compound & symmetry & system & observed & theory & V/N [Å^3/atom] \\
\hline
Cs$_2$PtAuF$_6$ & Fm$\bar{3}$m, no. 225 & - & - & CHGNet 0.3.0 (machine-learned potential) & 19.7 \\
ordered InAs$_{0.5}$Sb$_{0.5}$ & C222, no. 21 & - & - & PBE & 25.9 \\
NiZr & Pm-3m & - & NiZr (Cmcm): volume = 16.65 Å³/atom (diffraction) & PBEsol & 15.9 \\
Tl$_2$ZnZrS$_4$ & C2/m, no. 12 & +3% biaxial strain in the (001) plane & - & PET-MAD-S 1.6 (machine-learned potential) & 24.1 \\
Pb$_2$TiSnO$_6$ & I4mm, no. 107 & -0.5% biaxial strain in the (001) plane & - & PBEsol & 12.9 \\
ordered Sn$_{0.5}$Ge$_{0.5}$ & Fmmm, no. 69 & - & - & PBEsol & 22.7 \\
BaNiGaF7 & C2/c & - & - & PBE+U & 13.9 \\
CrFeB$_2$ & Pmc2$_1$, no. 26 & - & - & PBEsol & 8.1 \\
Cd$_6$S$_5$Se & P3m1, no. 156 & - & - & LDA & 24.9 \\
ordered Sn$_{0.5}$Ge$_{0.25}$Si$_{0.25}$O$_2$ & P2, no. 3 & - & - & PBEsol & 10.1 \\
TiN & - & +3% biaxial strain in the (110) plane & unstrained TiN (Fm-3m): volume = 9.51 Å³/atom (diffraction) & r2SCAN & 9.9 \\
TiCoSi & Pnma & - & - & WC & 12.7 \\